DFT results

1. Zn₄MgO₅ (R3̄m): GGA-PBEsol heat of formation -1.76 eV/atom
2. SnMn₃C (Pm3̄m), +1% biaxial strain in the (001) plane: DFT-LDA calculated band-gap energy 0.00 eV [lab value: unstrained SnMn3C (Pm-3m): band gap 0 eV (a metal, no gap)]
3. ZnCdTe₂ (R3m), +1% biaxial strain in the (0001) plane: PET-OMat-S (machine-learned potential) (remark: without LO-TO splitting) top zone-centre optical mode 162 cm^-1
4. cubic perovskite YAlO3 (Pm-3m): r²SCAN hole effective mass mh* harmonically averaged over directions 0.757 m_e
5. CsSnClIBr (P4/mmm), -1.2% uniaxial strain along [100]: GGA-PBE hole effective mass mh* harmonically averaged over directions 0.052 m_e, uniaxial stress (tension positive) -0.495 GPa
6. Zn₃Pt₃Ge₂ (Pm): r²SCAN (remark: doubtful: it relaxed to a cell whose proportions differ from the given one's by over 8%) N(E) within ~0.2 eV of EF 0.304 states/eV per atom
7. MoRe₂O₉ (P4/mmm), +1.5% biaxial strain in the (110) plane: DFT-LDA relative change in the (110) interplanar spacing -1.207 %
8. Ge₇C (C2/m): PET-OMAD-S (machine-learned potential) Hill shear modulus 47.15 GPa, VRH-averaged elastic modulus E 117.7 GPa, Poisson's ratio (Voigt–Reuss–Hill average) 0.248, empirical Vickers hardness estimate 7.120 GPa, longitudinal wave velocity of the polycrystalline aggregate 5.063 km s⁻¹, S-wave velocity of the polycrystalline material 2.932 km s⁻¹